First-principles data

With HSE06, we obtain for NbLaSrBaO6 in Cm a threshold energy for strong absorption (10 per micrometer) of 5.509 eV, an optical reflectance for 589 nm light of 11.53 %, an optical constant n at 589 nm of 2.028, an absorption index k at 589 nm of 0.000, an optical constant n at 193 nm of 2.554 and an absorption index k at 193 nm of 1.191.
With MACE-MPA-0 (machine-learned potential), we obtain for YNb2Ru3 in P4/mmm a G_H of 52.18 GPa, a Young's modulus E in the Hill approximation of 140.8 GPa, an elastic stiffness c11 of 244.5 GPa, an elastic stiffness c12 of 120.6 GPa, an elastic stiffness c13 of 114.0 GPa and an elastic stiffness c33 of 218.2 GPa.
With MACE-MPA-0 (machine-learned potential), we obtain for Y4STe5 in C2/m a heat of formation of -1.47 eV atom⁻¹.
With HSE06, we obtain for Cd4SrGe3 in P4/mmm a compression modulus of 51 GPa.
With GGA-PBEsol, we obtain for SmRbO2 in R-3m ([0001] axis strained by +1.5%, remaining dimensions unchanged) a net magnetic moment μ of 1.25 Bohr magnetons per atom.
With PET-MAD-S 1.6 (machine-learned potential), we obtain for NbW4Si3C8 in P3m1 a lowest optical phonon frequency at Γ (imaginary shown as negative) of 35.02 cm^-1.
Calculations on ScBN2 in C2/m with rev-vdW-DF2 yield a calculated E_gap of 0.00 eV.
With r2SCAN+D3(BJ), we obtain for C2H12F6N6Ti in C2/m a calculated minimum direct energy gap of 3.196 eV.
With PBEsol+D3(BJ), we obtain for Ba3Pb5O8 in I4mm an electron effective mass of 1.16 m_e.
Calculations on CaAuIn in Pnma (at 1 GPa) with GGA-PBEsol yield a volume per atom of 23.0 A^3/atom. In experiments on CaAuIn (Pnma) at ambient pressure, the volume is 23.72 Å³/atom (diffraction).
With MACE-MPA-0 (machine-learned potential), we obtain for Cd8AuAg3Ti4 in I4/mmm a G_H of 28.93 GPa, a Young's modulus E in the Hill approximation of 76.67 GPa, an elastic stiffness c11 of 92.88 GPa, an elastic stiffness c12 of 62.78 GPa, an elastic stiffness c13 of 63.92 GPa and an elastic stiffness c33 of 90.73 GPa.
With r²SCAN, we obtain for Cu21Ir2Ag in P2/m a heat of formation of 0.06 eV atom⁻¹.
Calculations on AlGa6La in P4/mmm (uniaxially strained by +3% along [110]) with r²SCAN yield a volume per atom of 20.0 A^3/atom.
With r²SCAN, we obtain for Cu2In2Sr3O5Se2 in I4/mmm an electron effective mass of 0.16 m_e.
With r²SCAN, we obtain for Ga4CaO7 in C2/c (uniaxially strained by +1% along [010]) a lattice parameter a of 13.09 angstrom, a unit-cell edge length b of 9.239 angstrom, a unit-cell parameter c of 5.623 angstrom, a density ρ of 4.353 g/cm³, a mean nearest-neighbour (NN) spacing of 1.874 angstrom and a shortest center-to-vertex distance in the Ga coordination polyhedron of 1.813 angstrom.
Calculations on In4K4As3P in P1 with MACE-MPA-0 (machine-learned potential) yield a volume per atom of 31.6 A^3/atom.
With r²SCAN, we obtain for In2Bi2AgAu3 in Fmmm (remark: doubtful: it includes the strain energy of another functional's geometry) a ΔE vs. Pmmm order of -23.45 meV per atom.
Calculations on Ni3Co6MoTi2 in R3m with vdW-DF3-opt1 yield a DOS near E_F (about ±0.4 eV) of 1.004 states/eV per atom.
With HSE06, we obtain for Y3LaSi4 in Cm (Cm configuration, 39% heteroatomic pairs) a DOS near E_F (about ±0.4 eV) of 0.501 states/eV per atom.
With LDA, we obtain for Al3Ga3InP7 in R3m an electron effective mass of 0.38 m_e.
With HSE06, we obtain for MoW5Ta in Fmm2 (-3% biaxial strain parallel to (001)) a calculated E_gap of 0.00 eV.
Calculations on TaPbNO2 in P4/mmm with SevenNet-l3i5 (machine-learned potential) (remark: without LO-TO splitting) yield a highest-frequency Γ mode without LO–TO splitting of 541 cm^-1.
With r²SCAN, we obtain for Ti3Ru in Fm-3m (at 5 GPa) a net magnetic moment μ of 0.71 Bohr magnetons per atom.
Calculations on Pb3Sn2Si3 in Amm2 (biaxially strained by +1.5% in the (001) plane, cell otherwise fixed) with r²SCAN yield a mean nearest-neighbour (NN) spacing of 2.708 angstrom, a shortest center-to-vertex distance in the Pb coordination polyhedron of 2.679 angstrom and a distance from lead to the furthest atom in its first coordination sphere of 2.926 angstrom.